First-principles data

We ran PET-OMAD-S+D3(BJ) (machine-learned potential) on Ba2LaBiO6 (barium lanthanum bismuth oxide) (#12) (-4.5% uniaxial deformation along [010]) (remark: without LO-TO splitting) and found that its highest optical phonon frequency at Γ is 633 1/cm.
We ran LDA on Cd6S5Se (#12) and found that its mean atomic volume is 20 A^3/atom.
When the Co-Pt compound CoPt4 (#87) is calculated with OFR2, the net magnetization is 0.5 Bohr magnetons per atom.
We ran HSE06+D3(BJ) on NS2O (P-1) (at 8 GPa) and found that its computed Eg (direct) is 2.886 eV.
When ordered SrZn0.5Cd1.5PbSi (#5) is calculated with r2SCAN, the ΔHf is -0.2 eV per atom.
When PdAl (P213) is calculated with MACE-MPA-0 (machine-learned potential), the lowest Γ-point phonon frequency excluding acoustic modes (imaginary reported as negative) is 103.9 1/cm.
When W2AlC (tungsten aluminum carbide) (#194) ((10-10)-plane biaxial strain: -2.25%) is calculated with AM05, the electronic density of states near the Fermi level (within about 0.2 eV) is 0.547 states/eV per atom, the energy relative to the unstrained structure is 18.37 meV per atom and the average in-plane stress (σxx + σyy)/2 (tensile > 0) is -10.29 GPa.
When the Au-Cu compound AuCu (#221) is calculated with HSE06, the mean atomic volume is 15 A^3/atom. In the lab, AuCu (P4/mmm) shows a volume of 14.39 Å³/atom (diffraction).